Q: What does GLLB-SC give for trigonal Pb2Zn2S3Se (P3m1)?
A: The hole conductivity effective mass (directional harmonic mean) is 0.750 m₀.

Task: estimate the DFT (LDA) result for tetragonal BaSrTi2O6 (P4/mmm) (-1.5% equibiaxial strain in (001)) (remark: doubtful).
Answer: hole conductivity effective mass (directional harmonic mean) 1.107 m₀

Q: What does GFN1-xTB (tight binding) give for SnSi4C5 (P3m1) (+1.12% shear strain between [1-100] and [11-20])?
A: The hole conductivity effective mass (directional harmonic mean) is 1.288 m₀, the strain energy is 0.627 meV atom⁻¹ and the stress in shear is 1.539 GPa.

Q: What does DFT (r2SCAN) give for orthorhombic RbOH (Cmcm) (shear strain of +1.5% between the [010] and [001] directions)?
A: The hole conductivity effective mass (directional harmonic mean) is 2.030 m₀, the strain energy is 0.059 meV atom⁻¹ and the stress in shear is 0.078 GPa.

Task: estimate the DFT (PBE) result for AuGaAsCl (I212121) (remark: doubtful: the gap is so narrow that the bands may be inverted).
Answer: hole conductivity effective mass (directional harmonic mean) 0.335 m₀

In the lab, unstrained GaP (sphalerite, F-43m) shows a hole mass of 0.67 m_e.
Task: estimate the DFT (LDA) result for rhombohedral GaP (R-3m) (-0.8% equibiaxial strain in (10-10)).
Answer: hole conductivity effective mass (directional harmonic mean) 0.219 m₀, strain energy 1.514 meV atom⁻¹ and mean in-plane normal stress in the tension-positive convention -1.515 GPa

Q: What does DFT (PBE) give for LuGa2AlO6 (R3)?
A: The hole conductivity effective mass (directional harmonic mean) is 2.019 m₀.

Task: estimate the WC result for RuSbS (P21/c).
Answer: hole conductivity effective mass (directional harmonic mean) 0.596 m₀

Q: What does DFT (PBEsol) give for InPO4 (P3121) (+1.5% shear strain between [1-100] and [11-20]) (remark: doubtful)?
A: The hole conductivity effective mass (directional harmonic mean) is 3.538 m₀.

Q: What does DFT (PBEsol) give for layered LiNbO2 (under uniaxial strain of -3.6% in the [0001] direction)?
A: The hole conductivity effective mass (directional harmonic mean) is 0.561 m₀, the strain energy is 10.21 meV atom⁻¹ and the applied uniaxial stress (σ > 0 for tension) is -9.603 GPa.

Task: estimate the GLLB-SC result for triclinic Ge2HfSiN4O2 (P1).
Answer: hole conductivity effective mass (directional harmonic mean) 4.193 m₀

Task: estimate the vdW-DF-cx result for rhombohedral Mg2SnGeO6 (R3).
Answer: hole conductivity effective mass (directional harmonic mean) 1.964 m₀

Task: estimate the DFT (PBE) result for monoclinic PbGe2SiO8 (P2) (remark: doubtful).
Answer: hole conductivity effective mass (directional harmonic mean) 2.527 m₀

Task: estimate the MS2 result for a 2D form of InSe.
Answer: hole conductivity effective mass (directional harmonic mean) 4.015 m₀

Task: estimate the TPSS result for γ-MgH2 (Pbcn) (+2% biaxial strain in the (001) plane).
Answer: hole conductivity effective mass (directional harmonic mean) 1.023 m₀

Q: What does GLLB-SC give for hexagonal GeSi2C3 (P63mc) ((11-20) biaxial strain, ε∥ = -2.4%, ε⊥ = 0)?
A: The hole conductivity effective mass (directional harmonic mean) is 0.605 m₀.

Q: What does optB88-vdW give for cubic Tl2SnCl6 (Fm-3m) (remark: doubtful)?
A: The hole conductivity effective mass (directional harmonic mean) is 1.585 m₀.

Task: estimate the DFT (PBE) result for hexagonal NaO (P-62m).
Answer: hole conductivity effective mass (directional harmonic mean) 2.718 m₀

Task: estimate the DFT (r2SCAN) result for wurtzite BP ((0001) biaxial strain, ε∥ = +1%, ε⊥ = 0).
Answer: hole conductivity effective mass (directional harmonic mean) 0.341 m₀, strain energy 3.310 meV atom⁻¹ and mean in-plane normal stress in the tension-positive convention 4.660 GPa

Task: estimate the DFT (PBEsol) result for rhombohedral InGa3Al2N6 (R3) (-3% equibiaxial strain in (0001)).
Answer: hole conductivity effective mass (directional harmonic mean) 0.532 m₀, strain energy 28.20 meV atom⁻¹ and mean in-plane normal stress in the tension-positive convention -13.33 GPa

Q: What does DFT (PBE) give for tetragonal PbBr2 (P42/mnm) (-1% equibiaxial strain in (001))?
A: The hole conductivity effective mass (directional harmonic mean) is 1.241 m₀.

Task: estimate the DFT (PBE) result for monoclinic Zr4S7Se (Pm).
Answer: hole conductivity effective mass (directional harmonic mean) 0.334 m₀

Q: What does DFT (PBEsol) give for monoclinic HfZr2TiO8 (Pm) (under uniaxial strain of +2.4% in the [100] direction)?
A: The hole conductivity effective mass (directional harmonic mean) is 2.654 m₀, the strain energy is 2.122 meV atom⁻¹ and the applied uniaxial stress (σ > 0 for tension) is 1.506 GPa.

Task: estimate the PW91 result for orthorhombic Ge2CO6 (C222) (remark: doubtful).
Answer: hole conductivity effective mass (directional harmonic mean) 3.322 m₀

Q: What does DFT (r2SCAN) give for monoclinic PbSi2N4 (P21/m) (remark: doubtful)?
A: The hole conductivity effective mass (directional harmonic mean) is 1.582 m₀.

Task: estimate the PBE+U result for TaSbO5 (P2/m) (remark: doubtful).
Answer: hole conductivity effective mass (directional harmonic mean) 2.330 m₀

Task: estimate the GLLB-SC result for tetragonal LiBaGaP2 (I-4m2) (under uniaxial strain of -1% in the [001] direction).
Answer: hole conductivity effective mass (directional harmonic mean) 0.321 m₀

Task: estimate the DFT (PBEsol) result for monoclinic Ga6P4SbAs (Cm).
Answer: hole conductivity effective mass (directional harmonic mean) 0.147 m₀

Q: What does DFT (r2SCAN) give for monoclinic Sc2O3 (C2/m) (under uniaxial strain of -1.2% in the [001] direction)?
A: The hole conductivity effective mass (directional harmonic mean) is 2.491 m₀, the strain energy is 1.334 meV atom⁻¹ and the applied uniaxial stress (σ > 0 for tension) is -2.632 GPa.

Task: estimate the LDA+SOC result for tetragonal MgHgI4 (P-4m2).
Answer: hole conductivity effective mass (directional harmonic mean) 0.535 m₀

Task: estimate the DFT (PBE) result for monoclinic In2GaAlO6 (Cm) (remark: doubtful).
Answer: hole conductivity effective mass (directional harmonic mean) 3.590 m₀

Measurements on unstrained CdGa2S4 (I-4) find a hole mass of 0.59 m_e (single crystal, 10 K, analysis of measured exciton spectra).
Task: estimate the DFT (PBEsol) result for cubic CdGa2S4 (Fd-3m) (lattice fixed to that of CdAl2S4).
Answer: hole conductivity effective mass (directional harmonic mean) 0.654 m₀